crystal; symmetry; system; theory; remark; result; measured
ZnGa2GeO6; R3; -; DFT-HSE06; -; volume 10 Å³/atom; -
Ca2Pd; P-62m, no. 189; -; DFT-PBEsol; -; magnetic moment 0.0 μB/atom; -
CaSnI4; Pmma; -; DFT-r2SCAN; or more; electron mass in the heaviest direction 50 mₑ; -
Nb6HgIn; Pm-3, no. 200; -; DFT-r2SCAN; -; formation energy 0.0 eV/atom; -
K2Mn2AsP; P4mm, no. 99; -; DFT-r2SCAN; -; volume 24 Å³/atom; -
Li2IrAl; F-43m; -; anisotropic Eliashberg theory in PBEsol; -; superconducting temperature by anisotropic Eliashberg theory 0.0 K; -
indium monotelluride; R-3m, no. 166; -; DFT-HSE06; -; calculated band gap 1.2 eV; InTe (I4/mcm): band gap = 0.22 eV (polycrystal, optical absorption)
lithium nitridotungstate; P4_2/nmc, no. 137; -; DFT-r2SCAN; -; calculated least direct gap 3.61 eV; -
galena (PbS); Fm-3m; -; G0W0 with spin-orbit coupling; -; calculated band gap 0.5 eV; band gap = 0.41 eV (powder, diffuse reflectance)
Ta2Ni3; P4/nmm, no. 129; -; r2SCAN+rVV10; -; "density 13.41 g/cm³; energy above competing phases 26 meV/atom; cohesive energy 6.57 eV/atom; states at Fermi level 0.43 per eV per atom"; -
NaAgSc2S4; R-3m; -; DFT-r2SCAN; without LO-TO splitting; highest zone-center phonon 373 cm-1; -
scheelite-type samarium(III) arsenate; -; -; r2SCAN, of the electrons alone, at long wavelengths; -; "refractive index 1.927; birefringence 0.032"; -
GeIBr; Pmmn; -; r2SCAN+D4; -; volume 33 Å³/atom; -
GaBr3Cl6; R-3, no. 148; -; r2SCAN+rVV10; -; "density 3.27 g/cm³; energy above competing phases 46 meV/atom"; -
Mn3NbO6; P1, no. 1; -; r2SCAN+rVV10; -; "largest atomic moment 3.98 μB; magnetisation 0.43 T; lead of parallel spins over the best other order -51 meV per magnetic atom"; -
RbS3; C2, no. 5; -; r2SCAN+rVV10; -; volume 30 Å³/atom; -
TlCu2Te2; I4/mmm, no. 139; -; DFT-r2SCAN; -; "highest vibration at Γ, without the longitudinal shift 176 cm⁻¹; lowest optical vibration 32 cm⁻¹; frequency of Tl in step with its own copies 28 cm⁻¹"; -
ordered Ba0.5Sr0.5Cu; P6_3mc, no. 186; element: Cu; r2SCAN, with a core hole; -; "mean Cu 2p3/2 binding energy with a core hole 932.98 eV; range of the Cu 2p3/2 binding energies over the sites 0.01 eV"; -
lead chloride iodide; P4/nmm, no. 129; -; r2SCAN+rVV10; -; "lowest optical vibration at Γ 13 cm⁻¹; highest vibration at Γ, with the longitudinal shift 221 cm⁻¹; mean frequency of the polar vibrations 18 cm⁻¹"; -
La3GaN; R-3c, no. 167; -; DFT-r2SCAN; -; resistivity at 300 K 64 μΩ cm; -
CaMgAsI; R-3m, no. 166; -; HSE06+D3; -; magnetic moment 0.0 μB/atom; -
RbSb(CO3)F2; P1, no. 1; -; G₀W₀@r2SCAN; -; "least direct gap by G0W0 from r2SCAN 7.32 eV; excess of the least direct gap over the band gap by G0W0 from r2SCAN 0.10 eV"; -
cadmium hafnate; R3c, no. 161; -; DFT-r2SCAN; -; "shear modulus 80 GPa; Young's modulus 210 GPa"; -
BaCuCl; P4/nmm, no. 129; -; DFT-r2SCAN; -; volume 32 Å³/atom; -
Mg2BiI; R-3m, no. 166; -; r2SCAN+rVV10; -; formation energy -0.6 eV/atom; -
KHf3N4; R-3m, no. 166; -; DFT-r2SCAN; -; magnetic moment 0.0 μB/atom; -
K2PdS2; Immm; -; DFT-HSE06; -; calculated least direct gap 2.82 eV; -
La2CSe; R-3m, no. 166; -; DFT-r2SCAN; -; volume 25 Å³/atom; -
calcium nickel nitride; P4/mmm, no. 123; wavelength: 633, thickness: 10; DFT-PBEsol; -; "chroma C* 8; share of sunlight that a flat surface absorbs 52 %; share of daylight that a film 10 nm thick passes 48 %; width of the hyperbolic range of photon energy 1.45 eV"; -
Pt3Tl4; R-3m, no. 166; -; DFT-r2SCAN; -; formation energy -0.1 eV/atom; -
LiPdBeAl; F-43m; -; DFT-PBE; -; magnetic moment 0.0 μB/atom; -
Bi2HgSe2Cl4; Pnnm, no. 58; -; DFT-r2SCAN; without LO-TO splitting; highest zone-center phonon 259 cm-1; -